Calculated properties

According to DFT-r2SCAN, a neutral Cs vacancy in CsLa2CuSe4 (space group Cmcm) (32-atom cell) has a calculated largest Eg near the Fermi energy of 1.341 eV and a calculated HOMO-LUMO energy gap ΔEHL of 0.000 eV.

According to DFT-HSE06, InGa4Te7 (space group Pmn21) has a calculated largest Eg near the Fermi energy of 1.367 eV.

According to HSE06+D3(BJ), a Se substitutional on S (Se_S) (site 1 of 4) in SnPtS4 (space group P-3m1) (1 in 24) has a calculated largest Eg near the Fermi energy of 1.171 eV and a calculated HOMO-LUMO energy gap ΔEHL of 1.171 eV.

At the DFT-HSE06 level, a neutral Au vacancy (V_Au) in Cs2Au2SnS4 (space group Fddd) (36-atom cell) (remark: doubtful: the k-mesh, or the interpolation on it, may be too coarse) shows a calculated largest Eg near the Fermi energy of 2.698 eV and a calculated HOMO-LUMO energy gap ΔEHL of 0.000 eV.

According to SCAN0, NaBa4B3N6 (space group Im-3m) has a calculated largest Eg near the Fermi energy of 4.093 eV and a calculated HOMO-LUMO energy gap ΔEHL of 4.093 eV.

At the DD-RSH-CAM level, RbTlS5 (space group Cm) shows a calculated largest Eg near the Fermi energy of 3.477 eV and a calculated HOMO-LUMO energy gap ΔEHL of 3.477 eV.

At the DFT-r2SCAN level, Al substituting for Si in Sr3Fe3Si2NbO14 (space group P321) (1 in 6) (remark: not the ground state) shows a calculated largest Eg near the Fermi energy of 1.639 eV and a calculated HOMO-LUMO energy gap ΔEHL of 0.000 eV.

At the DFT-HSE06 level, a Sb substitutional on Ge (Sb_Ge) in Rb2CdGe (space group Cmcm) (1 in 8) shows a calculated largest Eg near the Fermi energy of 0.410 eV and a calculated HOMO-LUMO energy gap ΔEHL of 0.000 eV.

Experiment gives SiO2 (P3221) an optical gap of 8.5 eV (the onset of absorption, not the exciton's peak, at 80 K, by optical absorption, on a single crystal). According to r2SCANh, SiO2 (space group P212121) has a calculated largest Eg near the Fermi energy of 7.266 eV and a calculated HOMO-LUMO energy gap ΔEHL of 7.266 eV.

At the DFT-r2SCAN level, TiSi7C8 (space group Cm) shows a calculated largest Eg near the Fermi energy of 1.892 eV and a calculated HOMO-LUMO energy gap ΔEHL of 1.892 eV.

Measurements on undoped C (diamond, Fd-3m) find a band gap of 5.3 eV (0 K). At the DFT-HSE06 level, a Cl substitutional (Cl_C) in 3R graphite (C) (3.12% Cl) (remark: doubtful) shows a calculated largest Eg near the Fermi energy of 0.347 eV and a net μ_spin per cell of 1 Bohr magnetons.

According to DFT (LDA), CaZnPH (space group P63mc) has a calculated largest Eg near the Fermi energy of 0.656 eV and a calculated HOMO-LUMO energy gap ΔEHL of 0.656 eV.

According to DFT-HSE06, a neutral In vacancy in a sheet of InNbO3 (30-atom cell) (remark: doubtful) has a calculated largest Eg near the Fermi energy of 1.659 eV.

At the HISS level, a neutral Ca-on-Ba antisite (Ca_Ba) (site 2 of 2) in Ba3CaTe4 (space group Cmmm) (32-atom cell) shows a calculated largest Eg near the Fermi energy of 2.532 eV and a calculated HOMO-LUMO energy gap ΔEHL of 2.532 eV.

At the BEEF-vdW level, GaAl3As3Sb (space group Amm2) shows a calculated largest Eg near the Fermi energy of 0.219 eV and a calculated HOMO-LUMO energy gap ΔEHL of 0.219 eV.

At the DFT-r2SCAN level, a N substitutional on O (N_O) (site 1 of 4) in Mg7ZnO8 (space group Pmmm) (1 in 16) (remark: doubtful) shows a calculated largest Eg near the Fermi energy of 2.847 eV and a calculated HOMO-LUMO energy gap ΔEHL of 0.662 eV.

According to DFT-HSE06, a S substitutional on As (S_As) (next to 3 Ga and 1 In) in InGa2PAs2 (space group Cm) (1 in 12) has a calculated largest Eg near the Fermi energy of 0.969 eV and a calculated HOMO-LUMO energy gap ΔEHL of 0.000 eV.

At the TASK level, Ge2As2Te5 (space group P-3m1) shows a calculated largest Eg near the Fermi energy of 0.317 eV and a calculated HOMO-LUMO energy gap ΔEHL of 0.317 eV.

At the optB88-vdW level, a neutral P vacancy (V_P) in KNa2Au3P2 (space group R-3m) (32-atom cell) shows a calculated largest Eg near the Fermi energy of 0.395 eV and a calculated HOMO-LUMO energy gap ΔEHL of 0.000 eV.

Experimentally, undoped SiC (15R, R3m) has a band gap of 2.9 eV (300 K). According to DFT-HSE06, a Zn substitutional on Si (Zn_Si) (site 3 of 5) in 15R-SiC (1 in 35) (remark: doubtful: the moment doesn't fit the electron count, so bands are partly filled on this k-mesh) has a calculated largest Eg near the Fermi energy of 1.928 eV, a calculated HOMO-LUMO energy gap ΔEHL of 0.000 eV, a net μ_spin per cell of 1 Bohr magnetons and a largest on-site spin moment of 0.277 Bohr magnetons.

According to DD-r2SCANH, a Zn substitutional on Ag (Zn_Ag) (3-fold site) in Ag4TeO4S (space group P213) (1 in 16) (remark: doubtful: the k-mesh, or the interpolation on it, may be too coarse) has a calculated largest Eg near the Fermi energy of 1.218 eV, a net μ_spin per cell of 1 Bohr magnetons and a largest on-site spin moment of 0.062 Bohr magnetons.

According to TASK, a Cd substitutional on Ag (Cd_Ag) in Ag3NbS4 (space group P-43m) (1 in 12) has a calculated largest Eg near the Fermi energy of 1.320 eV and a calculated HOMO-LUMO energy gap ΔEHL of 0.551 eV.

According to DFT-r2SCAN, a neutral Si-on-Te antisite (Si_Te) in Na2SiTeO6 (space group R3) (40-atom cell) (remark: doubtful) has a calculated largest Eg near the Fermi energy of 2.422 eV.

According to optB88-vdW, Ca4Bi2O (space group I4/mmm) has a calculated largest Eg near the Fermi energy of 0.803 eV and a calculated HOMO-LUMO energy gap ΔEHL of 0.803 eV.